{"compound": "NpPuAs2 (neptunium plutonium arsenide)", "space_group": "#166", "method": "r²SCAN", "mean atomic volume [Å3/atom]": 26}
{"compound": "ZrGeTe", "space_group": "#63", "method": "GGA-PBE", "mean atomic volume [Å3/atom]": 27, "experiment": "ZrGeTe (P4/nmm): volume 21.42 Å³/atom (diffraction)"}
{"compound": "intermetallic DyNiIn", "space_group": "#189", "method": "r²SCAN", "mean atomic volume [Å3/atom]": 20}
{"compound": "Os3IrB4 (osmium iridium boride)", "space_group": "#187", "method": "r²SCAN", "mean atomic volume [Å3/atom]": 10}
{"compound": "Cs2LiScBr6 (cesium lithium scandium bromide)", "space_group": "#166", "method": "r2SCAN+rVV10", "mean atomic volume [Å3/atom]": 31}
{"compound": "intermetallic MgRhGa", "space_group": "#62", "method": "r²SCAN", "mean atomic volume [Å3/atom]": 16}
{"compound": "orthorhombic potassium calcium trifluoride", "space_group": "#62", "method": "r²SCAN", "mean atomic volume [Å3/atom]": 17}
{"compound": "NaAlSi (sodium aluminum silicide)", "space_group": "#129", "method": "r²SCAN", "mean atomic volume [Å3/atom]": 21, "experiment": "volume 21.03 Å³/atom (diffraction)"}